Computed values

According to r2SCAN+rVV10, a Cu-for-Te substitution (site 3 of 3) in α-arsenic(III) telluride (1 in 18) has a unit-cell parameter a of 14.46 Å, a b-axis length of 4.024 Å, a c of 10.03 Å, a mean dopant-site bond length (CN = 3) of 2.445 Å and a relative change in volume per atom of -0.859 %.
According to r2SCAN meta-GGA, a H-for-O substitution (2-fold site) in AgAlO2 (silver aluminium oxide) (Pna21, orthorhombic) (1 in 16) has a unit-cell parameter a of 5.405 Å, a b-axis length of 6.985 Å, a c of 5.418 Å, a mean dopant-site bond length (CN = 2) of 1.814 Å and a relative change in volume per atom of 0.390 %.
According to DFT (PBEsol), SmC3O6H3 (R3m, rhombohedral) has a unit-cell parameter a of 10.53 Å and a c of 4.009 Å. Experiment gives it a = 10.503, c = 4.006 Å (293 K, diffraction).
At the r2SCAN meta-GGA level, MnGa2S3Te (P1, triclinic) shows a unit-cell parameter a of 5.561 Å, a b-axis length of 5.760 Å and a c of 6.502 Å.